Computed values

When NiTi2 (Fm-3m) is calculated with DFT-PBEsol, the E<sub>form</sub> is 0.06 eV atom⁻¹. Experiment gives NiTi2 (Fd-3m) a formation enthalpy of -75.8 kJ/mol (give or take 0.018, by solution calorimetry).